1. BaPdO3 (P63mc): DFT (r2SCAN) volume 15.1 Å³ per atom
2. Cs2KRbSe2 (P-4m2), in the Cs2KRbTe2 lattice: DFT (r2SCAN) lowest optical phonon at the zone centre (negative if imaginary) 14.41 cm⁻¹, mean electronic relative permittivity 3.082, long-wavelength refractive index (mean over directions) 1.756
3. potassium niobium oxide (R-3): r2SCAN+D3(BJ) static permittivity 11.3 [measured: KNbO3 (Amm2): static permittivity 1000 (component relevant to r42)]
4. Ca2Sn3O8 (C2/m), -1% uniaxial deformation along [010]: DD-r2SCANH calculated band gap 5.82 eV
5. RbNa2AgO2 (Pnnm): hybrid DFT (HSE06) calculated band gap 3.10 eV
6. AuCuGa2Se4 (I-4): hybrid DFT (HSE06) volume 23.4 Å³ per atom
7. tetragonal YNbO4 (I41/a), -0.75% uniaxial strain along [001]: DFT (r2SCAN) (remark: without LO-TO splitting) top optical phonon 800 cm⁻¹ [measured: unstrained YNbO4 (M fergusonite (monoclinic), C2/c): highest zone-centre phonon 815 cm⁻¹ (powder, Raman-active modes only, Raman spectroscopy)]
8. BeZn2CdS4 (P-42m): PET-OMAD-S+D3(BJ) (machine-learned potential) volume 18.5 Å³ per atom
9. LaRhP (I41md): DFT (PBEsol) lowest optical phonon at the zone centre (negative if imaginary) 84.86 cm⁻¹
10. Mg3Zn3S2Se2Te2 (C2): mBEEF mean electron mass 0.20 electron masses
11. In2Ga2Al3P7 (R3m): PET-OMat-S (machine-learned potential) lowest optical phonon at the zone centre (negative if imaginary) 38.99 cm⁻¹, mean lattice thermal conductivity at 300 K 27.38 W/(m K), lattice thermal conductivity across the c axis at 300 K 33.71 W/(m K), lattice thermal conductivity along the c axis at 300 K 14.72 W/(m K), mean lattice thermal conductivity at 300 K with a single isotope of each element 27.84 W/(m K)
12. PtNi5 (P-6m2), -1.5% biaxial strain in the (0001) plane: DFT (LDA) net moment 0.53 μB per atom
13. ordered Rb0.5K1.5S (P-4m2): hybrid DFT (HSE06) calculated band gap 3.12 eV
14. GaAlB2N4 (R3m), under biaxial strain of +2% in the (0001) plane, other dimensions fixed: DFT (r2SCAN) mean distance to the nearest neighbour 1.675 Å, shortest distance from B to its first shell of neighbours 1.516 Å, longest distance from B to its first shell of neighbours 1.523 Å
15. Nb4CN (Cmmm): LDA (VWN) density of states within about 0.2 eV of the Fermi level 0.662 states/eV per atom
16. AgBC4P3N (R3m): DFT (r2SCAN) density 1.833 g/cm³, mean distance to the nearest neighbour 1.532 Å, lattice constant a 9.143 Å, mean distance from N to its nearest neighbour 1.152 Å, mean distance from P to its nearest neighbour 1.543 Å
17. 2H-tungsten telluride: rVV10 (remark: doubtful) lattice thermal conductivity along the c axis at 300 K 2.316 W/(m K)
18. Ir4As4TeSe3 (R3): vdW-DF3-opt1 calculated band gap 1.10 eV
19. Zr3SSe5 (P3m1), +1% biaxial strain parallel to (0001): GFN1-xTB (tight binding) (remark: doubtful: it relaxed to a cell whose proportions differ from the given one's by over 8%) volume 24.2 Å³ per atom
20. TmBi2S4Br (P4/mmm): DFT (PBEsol) (remark: without LO-TO splitting) top optical phonon 278 cm⁻¹
21. Re2SSeTe2 (P3m1): r2SCAN+D3(BJ) (remark: doubtful) spin polarisation near the Fermi level 48.31 %
22. TiPd5Si4 (P4/mmm): hybrid DFT (HSE06) net moment 0.13 μB per atom
23. ordered Ba0.5Sr0.5Zn (P4/mmm): DFT (PBEsol) resistivity at 300 K 27.1 μΩ cm
24. LaThN2I (P21/m): r2SCAN+SOC mean electron mass 0.91 electron masses
25. FePd2Pt (P4/mmm): rVV10 (remark: doubtful: it includes the strain energy of another functional's geometry) energy of mixing from FePt3 and FePd3 in the Pm-3m structure -9.721 meV/atom
26. coesite (silicon dioxide) (C2/c), +1% biaxial strain parallel to (010): hybrid DFT (HSE06) calculated smallest direct gap 7.718 eV [measured: unstrained SiO2 (P42/mnm): optical gap 8.75 eV (single crystal, 290 K, optical absorption threshold)]
27. Ag2PbSiS2Se2 (Fmm2): DFT (r2SCAN) lowest optical phonon at the zone centre (negative if imaginary) 21.85 cm⁻¹
28. NbVN2 (P3m1), on the lattice of NbAlN2: DFT (PBEsol) mean distance to the nearest neighbour 1.896 Å, mean distance from the V site to its 4 nearest neighbours 1.907 Å
29. La6MoO12 (R-3): M06-SX calculated smallest direct gap 4.438 eV
30. Mg2ZnBi2 (P3m1): DFT (PBEsol) bulk modulus 42 GPa
31. ZnAl3 (Cmmm): MACE-MPA-0 (machine-learned potential) lowest optical phonon at the zone centre (negative if imaginary) 83.00 cm⁻¹
32. NbCdBr4 (C2/m): rVV10 (remark: doubtful: it relaxed to a cell whose proportions differ from the given one's by over 8%; without LO-TO splitting) top optical phonon 237 cm⁻¹